DFT results

* 4H-silicon carbide (P63mc, No. 186), -1.5% biaxial strain in the (0001) plane: Vashishta (force field) atomic volume 10.1 Å3/atom; vs observed: unstrained SiC (24-layer polytype, R3m): volume = 10.37 Å³/atom (diffraction)
* SrHfO3 (strontium hafnate) (Imma, No. 74): WC atomic volume 13.5 Å3/atom